Calculations on LuGa2 (P6/mmm) with hybrid DFT (HSE06) yield a density of states N(E) averaged over approximately E_F ± 0.2 eV of 0.329 states/eV per atom, an average Fermi velocity of 7.839 10⁵ m/s, a modulus of rigidity (Hill average) of 56.54 GPa, a Hill Young's modulus E_H of 138.1 GPa, a C11 of 163.5 GPa and a C12 of 37.09 GPa. Calculations on ZrTiMn2Co2 (P-4m2) with DFT (r2SCAN) (remark: doubtful: it includes the strain energy of another functional's geometry) yield an enthalpy of formation of -0.15 eV per atom. With HSE06+D3, we obtain for ZrTiSe₂S₂ (P2/m) (+1.5% (100) biaxial strain, out-of-plane dimension fixed) a calculated lowest direct band-gap energy E_dir of 1.079 eV, a strain energy of 4.219 meV atom⁻¹ and a mean in-plane normal stress in the tension-positive convention of 2.192 GPa. Calculations on Cu2FeAlO4 (P-3m1) with DFT (r2SCAN) (remark: doubtful: the run may have ended in a false, metastable or unconverged electronic or spin state) yield a net magnetization of 0.33 μB/atom. With LAK, we obtain for Ag2MnSeO6 (R3) (remark: doubtful: it includes the strain energy of another functional's geometry) an enthalpy of formation of -1.01 eV per atom. Calculations on MgCdTeSe (P4/mmm) with DFT (r2SCAN) yield an average volume per atom of 24.7 Å³ per atom. Calculations on CaCu (P63/mmc) with SevenNet-l3i5 (machine-learned potential) yield a K_0 of 20 GPa. With PET-OMAD-S (machine-learned potential), we obtain for Au₇Ge (Fm-3m) an average volume per atom of 17.1 Å³ per atom. With WC, we obtain for USb₂ (P4/nmm) a density of states N(E) averaged over approximately E_F ± 0.4 eV of 2.162 states/eV per atom and a largest local spin magnetic moment μ_spin of 1.779 Bohr magnetons. As measured, it has an ordered moment of 1.9 μB (single crystal, for U, elastic neutron scattering). With hybrid DFT (HSE06), we obtain for Ce3GeN (Pm-3m) a density of states N(E) averaged over approximately E_F ± 0.2 eV of 0.460 states/eV per atom, a spin polarization around the Fermi energy of 6.36 % and a largest local spin magnetic moment μ_spin of 0.963 Bohr magnetons. Calculations on Ba3NiRu2Ir3As6 (F222) (+2.4% biaxial strain in the (100) plane) with DFT (r2SCAN) yield an average volume per atom of 22.0 Å³ per atom. With vdW-DF3-opt1, we obtain for MgZnSeTe (R3m) a lowest optical-branch frequency at the BZ center (negative for an imaginary mode) of 39.41 cm-1. Calculations on Hg₈Se₃Te₅ (P3m1) with SevenNet-0 (machine-learned potential) (remark: without LO-TO splitting) yield an ω_max(Γ) of 146 cm-1. Calculations on Bi₄STe₅ (Cm) (shear strain of +2.25% between the [010] and [001] directions) with HSEsol yield a calculated lowest direct band-gap energy E_dir of 0.796 eV. Calculations on HfGeO₄ (Cmmm) with MS2 yield a calculated E_g of 1.98 eV. Calculations on Ca6HfS8 (Fm-3m) (+3% uniaxial strain along [111], other dimensions held) with hybrid DFT (HSE06) yield a calculated lowest direct band-gap energy E_dir of 3.303 eV, a harmonic average of the effective mass of holes over crystal directions of 0.679 m₀, a strain energy of 5.917 meV atom⁻¹ and an applied uniaxial stress (σ > 0 for tension) of 2.751 GPa. Calculations on MgTiO3 (I4/m) with rigid-ion Morse (force field) yield an average volume per atom of 14.8 Å³ per atom. Measurements on MgTiO3 (R-3) find a volume of 10.25 Å³/atom (diffraction). Calculations on CaV₃O₈ (P2₁/m) with hybrid DFT (HSE06) yield a largest local spin magnetic moment μ_spin of 0.985 Bohr magnetons. With HSE06+D3, we obtain for CdClI (P2₁/m) (under uniaxial strain of +1.2% in the [001] direction) an electron band mass of 0.32 m₀. Calculations on MgZrO₃ (P4mm) with hybrid DFT (HSE06) yield a calculated lowest direct band-gap energy E_dir of 4.129 eV. Calculations on Cs₂Rb₂KCuBi₂ (R-3m) with hybrid DFT (HSE06) yield a calculated lowest direct band-gap energy E_dir of 0.893 eV and a harmonic average of the effective mass of holes over crystal directions of 2.036 m₀. With PET-OMat-S (machine-learned potential), we obtain for Ta₂W₃Ti₂ (R-3m) a C44 of 32.48 GPa, a Voigt-Reuss-Hill Poisson ratio ν_VRH of 0.417, a longitudinal wave speed c_L in a polycrystal of 4.057 km/s, an isotropic aggregate V_S of 1.533 km/s and a Debye temperature from elastic wave velocities of 202.3 K. With BEEF-vdW, we obtain for Y₆Ru₄ZnCd (P4/mmm) (at a pressure of 1 GPa) a density of states N(E) averaged over approximately E_F ± 0.4 eV of 0.638 states/eV per atom. With PET-OMat-S (machine-learned potential), we obtain for Co₄CuAl₅ (P4/mmm) a K_0 of 159 GPa. With PET-OMat-S (machine-learned potential), we obtain for BAl₃AsSb₃ (P3m1) a K_0 of 54 GPa. Calculations on B2 IrAl (Pm-3m) (+1% uniaxial strain along [110]) with DFT (r2SCAN) yield a density ρ of 13.50 g cm⁻³, a mean distance to the closest neighbouring atom of 2.587 Å, a minimum distance from Ir to its nearest neighbors of 2.587 Å, a d_max from Ir to its first coordination shell of 2.608 Å and an average transverse strain of -0.259 %. In the lab, unstrained IrAl (Pm-3m) shows a density of 13.709 g/cm³ (X-ray). With HSE06+D3(BJ), we obtain for CdI2-type TiTe₂ ((11-20) biaxial strain, ε = -2%) an average volume per atom of 23.7 Å³ per atom. As measured, unstrained TiTe2 (P-3m1) has a volume of 26.76 Å³/atom (diffraction). With optPBE-vdW, we obtain for Zr2STe3 (Pm) a density of states N(E) averaged over approximately E_F ± 0.2 eV of 0.201 states/eV per atom. With hybrid DFT (HSE06), we obtain for Ag₂CdSiSe₃Te (Cm) (at a pressure of 1.5 GPa) an average volume per atom of 26.5 Å³ per atom. Calculations on KAuCdTe₂ (P2/c) with mBEEF (remark: doubtful: it relaxed to a cell whose proportions differ from the given one's by over 8%) yield an enthalpy of formation of -0.69 eV per atom. With BLYP, we obtain for CoCu₂ (P-3m1) a density of states N(E) averaged over approximately E_F ± 0.2 eV of 0.791 states/eV per atom, an average Fermi velocity of 4.020 10⁵ m/s, a spin polarization around the Fermi energy of -58.94 % and a largest local spin magnetic moment μ_spin of 1.621 Bohr magnetons. With DFT (LDA), we obtain for MgHgCdS₃ (P3m1) an average volume per atom of 23.4 Å³ per atom.